First-principles data

tetragonal BeNi2OF4 [I4_1/amd, #141]
functional: r2SCAN+U
maximum local magnetic moment: 1.72 μ_B
magnetic polarization J: 0.53 T
lowest energy among non-FM spin configurations, referenced to FM: 1 meV per magnetic atom

rhombohedral Gd8O5N4H2 [R3m, #160]
functional: DFT-r2SCAN
remark: the magnetic order is undecided
maximum local magnetic moment: 6.92 μ_B
magnetic polarization J: 0.00 T
lowest energy among non-FM spin configurations, referenced to FM: -1 meV per magnetic atom

Ta3Fe2Si3C [P63/mcm]
functional: DFT-PBE
maximum local magnetic moment: 1.67 μ_B
magnetic polarization J: 0.00 T
magnitude of the spin polarisation of the Fermi-level density of states: 0.0 %
lowest energy among non-FM spin configurations, referenced to FM: -21 meV per magnetic atom

monoclinic LiSc2Cl6 [C2/c, #15]
functional: DFT-r2SCAN
maximum local magnetic moment: 0.31 μ_B
magnetic polarization J: 0.00 T
lowest energy among non-FM spin configurations, referenced to FM: -1.8 meV per magnetic atom

monoclinic Pb2Mn3O8 [C2/m, #12]
functional: DFT-PBE
maximum local magnetic moment: 2.37 μ_B
magnetic polarization J: 0.00 T
lowest energy among non-FM spin configurations, referenced to FM: -24 meV per magnetic atom

Fe2MnGe [Fm-3m]
functional: DFT-r2SCAN
maximum local magnetic moment: 2.97 μ_B
magnetic polarization J: 0.00 T
magnitude of the spin polarisation of the Fermi-level density of states: 0.0 %
lowest energy among non-FM spin configurations, referenced to FM: -109 meV per magnetic atom
experimental value: Fe2MnGe (alloy, P63/mmc): saturation moment per atom = 1.375 μB (saturation magnetization)

orthorhombic Mn4Cu2CdP4 [Pmm2, #25]
functional: DFT-r2SCAN
maximum local magnetic moment: 3.79 μ_B
magnetic polarization J: 0.00 T
magnitude of the spin polarisation of the Fermi-level density of states: 94 %
lowest energy among non-FM spin configurations, referenced to FM: -415 meV per magnetic atom

trigonal Fe3Cr5S12 [P3, #143]
functional: DFT-r2SCAN
maximum local magnetic moment: 3.60 μ_B
magnetic polarization J: 0.13 T
lowest energy among non-FM spin configurations, referenced to FM: -94 meV per magnetic atom

rhombohedral CaNiO2 [R-3m, #166]
functional: r2SCAN+U
maximum local magnetic moment: 1.70 μ_B
magnetic polarization J: 0.00 T
lowest energy among non-FM spin configurations, referenced to FM: -1.1 meV per magnetic atom

Ba2CoPtO6 [P-3m1]
functional: r2SCAN+U
maximum local magnetic moment: 1.06 μ_B
magnetic polarization J: 0.00 T
lowest energy among non-FM spin configurations, referenced to FM: -10 meV per magnetic atom

BaSrCo2O6 [P4/mmm]
functional: DFT-r2SCAN
maximum local magnetic moment: 2.29 μ_B
magnetic polarization J: 0.62 T
magnitude of the spin polarisation of the Fermi-level density of states: 60 %
lowest energy among non-FM spin configurations, referenced to FM: 13 meV per magnetic atom

V4O9(OH) [Aem2]
functional: r2SCAN+U
maximum local magnetic moment: 0.65 μ_B
magnetic polarization J: 0.00 T
lowest energy among non-FM spin configurations, referenced to FM: -16 meV per magnetic atom

trigonal TlFe3O6 [P312, #149]
functional: r2SCAN+U
maximum local magnetic moment: 3.95 μ_B
magnetic polarization J: 0.00 T
lowest energy among non-FM spin configurations, referenced to FM: -33 meV per magnetic atom

tetragonal GdTiSi [P4/nmm, #129]
functional: r2SCAN+rVV10
maximum local magnetic moment: 7.31 μ_B
magnetic polarization J: 0.00 T
magnitude of the spin polarisation of the Fermi-level density of states: 0.0 %
lowest energy among non-FM spin configurations, referenced to FM: -15 meV per magnetic atom

NiReF6 [I4/m]
functional: PBE+U
maximum local magnetic moment: 1.77 μ_B
magnetic polarization J: 0.00 T
lowest energy among non-FM spin configurations, referenced to FM: -7 meV per magnetic atom

hexagonal FeBr3 [P6_3/mcm, #193]
functional: r2SCAN+rVV10
maximum local magnetic moment: 3.88 μ_B
magnetic polarization J: 0.00 T
lowest energy among non-FM spin configurations, referenced to FM: -42.7 meV per magnetic atom
experimental value: FeBr3 (R-3): ordered moment = 4.9 μB (single crystal, for Fe, 4.8 K, single-crystal neutron diffraction)

rhombohedral GdYZr3N5 [R3m, #160]
functional: DFT-r2SCAN
remark: the magnetic order is undecided
maximum local magnetic moment: 6.91 μ_B
magnetic polarization J: 0.63 T
magnitude of the spin polarisation of the Fermi-level density of states: 1 %
lowest energy among non-FM spin configurations, referenced to FM: 2 meV per magnetic atom

orthorhombic Mn9O8F2 [Amm2, #38]
functional: r2SCAN+U
maximum local magnetic moment: 4.08 μ_B
magnetic polarization J: 0.23 T
lowest energy among non-FM spin configurations, referenced to FM: -118 meV per magnetic atom

orthorhombic PtF2 [Pbca, #61]
functional: DFT-r2SCAN
maximum local magnetic moment: 1.24 μ_B
magnetic polarization J: 0.00 T
lowest energy among non-FM spin configurations, referenced to FM: -130 meV per magnetic atom

tetragonal BaYCuMnO5 [P4/nmm, #129]
functional: DFT-r2SCAN
maximum local magnetic moment: 2.82 μ_B
magnetic polarization J: 0.31 T
magnitude of the spin polarisation of the Fermi-level density of states: 100 %
lowest energy among non-FM spin configurations, referenced to FM: 45 meV per magnetic atom

orthorhombic KGdSiTe4 [Pnma, #62]
functional: DFT-r2SCAN
maximum local magnetic moment: 7.04 μ_B
magnetic polarization J: 0.00 T
lowest energy among non-FM spin configurations, referenced to FM: -2 meV per magnetic atom

triclinic MnMoO4·H2O [P-1, #2]
functional: r2SCAN+U+rVV10
maximum local magnetic moment: 4.19 μ_B
magnetic polarization J: 0.00 T
lowest energy among non-FM spin configurations, referenced to FM: -4 meV per magnetic atom

Tl3CoO6 [Cmc21]
functional: r2SCAN+U
maximum local magnetic moment: 2.76 μ_B
magnetic polarization J: 0.00 T
magnitude of the spin polarisation of the Fermi-level density of states: 0.0 %
lowest energy among non-FM spin configurations, referenced to FM: -16 meV per magnetic atom

monoclinic CePO4 [P2_1/m, #11]
functional: r2SCAN+U
remark: the magnetic order is undecided
maximum local magnetic moment: 0.94 μ_B
magnetic polarization J: 0.15 T
lowest energy among non-FM spin configurations, referenced to FM: 0.0 meV per magnetic atom